DFT results

PBEsol predicts that neutral interstitial hydrogen (Hᵢ) in Ge₇S₃Se₄ (space group Cm) (42-atom host supercell) has a largest shift of a host atom of 0.339 Å.
r²SCAN+rVV10 predicts that a neutral fluorine vacancy defect (Vac_F) in Cs₂TeO₂F₄ (space group C2/m) (36-atom simulation cell, with respect to the elemental phases) (remark: doubtful: it includes the strain energy of another functional's geometry) has a formation energy of 4.14 eV.
PBEsol predicts that PtLa₂As₂ (space group P6₃/mmc) has a lowest optical phonon at the zone centre (negative if imaginary) of -39.15 cm⁻¹.
r2SCAN gives a neutral zirconium vacancy defect (Vac_Zr) in GaPtZrLi (space group F-43m) (32-atom host supercell) a mean outward shift of the defect site's first shell of neighbours of -0.471 Å and a largest shift of a host atom of 1.016 Å.
r²SCAN+D3(BJ) predicts that a bromine dopant on a selenium site (Br_Se) (next to 4 Zn) in Zn₂Cd₂SSe₃ (space group P3m1) (substituted fraction x = 1/12) has a computed widest gap near the Fermi level of 1.217 eV and a computed gap between filled and empty levels of 0.000 eV.
HLE17 gives SrRuFeO6 (space group P312) (remark: doubtful) a net magnetic moment of 0.00 μB/atom.
r2SCAN predicts that a neutral tantalum-on-niobium antisite (Ta_Nb) in NbTa₂TiC₃ (space group R3m) (28-atom simulation cell, with respect to the elemental phases) has a formation energy of 0.02 eV.
HSE06 gives a neutral tellurium vacancy defect (Vac_Te) (site 2 of 2) in a sheet of Pt₃Se₄Te₂ (27-atom simulation cell, with respect to the elemental phases) (remark: doubtful: it includes the strain energy of another functional's geometry) a formation energy of 2.18 eV.
PBEsol gives the (110) face of Ga₄Co₅Cr (space group P4/mmm) (8.0-Å-thick slab) a surface energy of 1.91 J/m2.
In the lab, Ga2Te5 (I4/m) shows a smallest direct gap of 1.36 eV (film, optical absorption corrected for scattering). PBEsol gives an aluminum dopant on a tellurium site (Al_Te) (4-fold site) in Ga₂Te₅ (space group I4/m) (substituted fraction x = 1/20) a computed widest gap near the Fermi level of 0.556 eV and a computed gap between filled and empty levels of 0.000 eV.
HSE03 gives the (11-20) face of Al₆CuPt₃ (space group P3m1) (4.2-Å-thick slab) a work function of 4.70 eV.
HSE12s gives a (100)-oriented film of Al₂Y₄O (approximately 11 Å thick, indexed in the ordered unit cell, with Sc on the outermost Y sites) (remark: doubtful: this k-mesh is coarse for a metal) a work function of 3.14 eV.